Computed values

BEEF-vdW gives trigonal KYCoCl<sub>6</sub> (P312) a volume of 29.6 Å³ per atom.

Measurements on C20H20S2 (P-1) find a volume of 10.03 Å³/atom (300 K, diffraction). r2SCAN+D3(BJ) predicts that triclinic C<sub>20</sub>H<sub>20</sub>S<sub>2</sub> (P-1) has a volume of 9.4 Å³ per atom.

PBEsol predicts that rhombohedral Sc<sub>2</sub>SbS (R-3m) has a volume of 20.5 Å³ per atom.

PBEsol predicts that triclinic rubidium orthosilicate (P-1) (uniaxially strained by -3% along [100]) has a volume of 19.6 Å³ per atom.

rVV10 predicts that monoclinic Sn<sub>2</sub>H<sub>2</sub>Cl<sub>4</sub> (P2<sub>1</sub>/c) (+2% (001) biaxial strain) has a volume of 24.8 Å³ per atom.

MACE-MPA-0 (machine-learned potential) predicts that tetragonal Cs<sub>2</sub>CuAuCl<sub>2</sub>Br<sub>4</sub> (I4/mmm) (uniaxially strained by -1% along [100]) has a volume of 34.6 Å³ per atom.

PET-OMat-S (machine-learned potential) predicts that tetragonal GdNi<sub>2</sub>Ge<sub>2</sub> (I4/mmm) has a volume of 16.5 Å³ per atom.

PBEsol predicts that rhombohedral Ba<sub>2</sub>AgAl (R3m) has a volume of 40.0 Å³ per atom.

Measurements on Mg2V2O7 (P21/c) find a volume of 11.74 Å³/atom (diffraction). r2SCAN+D3(BJ)-ATM predicts that α-magnesium pyrovanadate (P2<sub>1</sub>/c) has a volume of 11.6 Å³ per atom.

r²SCAN gives orthorhombic Ba<sub>3</sub>Pd<sub>2</sub>Cd<sub>2</sub> (Immm) a volume of 32.5 Å³ per atom.

rigid-ion Morse (force field) gives SnSi3O8 (Immm) (-2.25% uniaxial strain along [100]) a volume of 9.2 Å³ per atom.

HSE06+D3 gives β-KrF2 (P42/mnm) a volume of 21.1 Å³ per atom.

r2SCAN+SOC gives tetragonal Sc<sub>3</sub>Cu<sub>2</sub>Li (P4/mmm) a volume of 18.5 Å³ per atom.

r²SCAN predicts that MoCoPd2 (P4/mmm) (remark: doubtful) has a volume of 14.0 Å³ per atom.

PBEsol predicts that monoclinic Cu<sub>5</sub>Co<sub>3</sub>Ni<sub>6</sub> (Cm) has a volume of 10.7 Å³ per atom.

r2SCAN+D3(BJ) gives trigonal TiPt<sub>2</sub>SSe<sub>5</sub> (P3m1) a volume of 21.2 Å³ per atom.

r2SCAN+D3(BJ) gives hexagonal trifluorosilane (P6<sub>3</sub>) (pressurized to 8 GPa) a volume of 10.0 Å³ per atom.

Experimentally, ZnS (8-layer polytype, P63mc) has a volume of 19.71 Å³/atom (diffraction). PBEsol gives tetragonal zinc(II) sulfide (P4<sub>2</sub>/mnm) a volume of 20.2 Å³ per atom.

HSEsol+SOC gives tetragonal MgHfPtZn (P4<sub>2</sub>/mmc) (+1.2% (001) biaxial strain) a volume of 16.9 Å³ per atom.

r2SCAN-L gives trigonal Hf<sub>6</sub>ScGaN (P3m1) a volume of 19.4 Å³ per atom.

PBEsol gives tetragonal Ca<sub>4</sub>Mg<sub>4</sub>Si<sub>3</sub>Ge (I4mm) a volume of 22.9 Å³ per atom.

PET-OMAD-S (machine-learned potential) predicts that monoclinic LuY<sub>5</sub>Bi<sub>6</sub> (C2/m) has a volume of 30.2 Å³ per atom.

r²SCAN gives ZrV2WN2 (I-4m2) a volume of 11.8 Å³ per atom.

PBEsol predicts that orthorhombic Fe<sub>5</sub>MnNi<sub>6</sub> (Immm) has a volume of 10.8 Å³ per atom.

HSE06+D3 gives trigonal Sn<sub>2</sub>PtS<sub>3</sub>Se<sub>3</sub> (P3m1) (uniaxially strained by -0.5% along [1-100]) a volume of 23.2 Å³ per atom.

r2SCAN+D3(BJ) gives orthorhombic WMoSe<sub>4</sub> (Amm2) a volume of 20.5 Å³ per atom.

SOGGA11 predicts that Mo2NiPt (Pmm2) (at 2 GPa) has a volume of 14.2 Å³ per atom.

r²SCAN predicts that CsNaZn2P2 (P4mm) has a volume of 24.4 Å³ per atom.

r²SCAN gives rhombohedral PbSn<sub>4</sub>S<sub>5</sub> (R-3m) a volume of 24.9 Å³ per atom.

HISS predicts that tetragonal RhCo<sub>3</sub>Ni<sub>2</sub>Cu<sub>6</sub> (I4/mmm) (remark: doubtful) has a volume of 12.4 Å³ per atom.

In experiments on unstrained PuRh3 (Pm-3m), the volume is 16.11 Å³/atom (diffraction). SG4 gives cubic PuRh<sub>3</sub> (Pm-3m) (+3.6% (111) biaxial strain) a volume of 15.7 Å³ per atom.

PBEsol predicts that B2 PtAl (Pm-3m) has a volume of 14.3 Å³ per atom.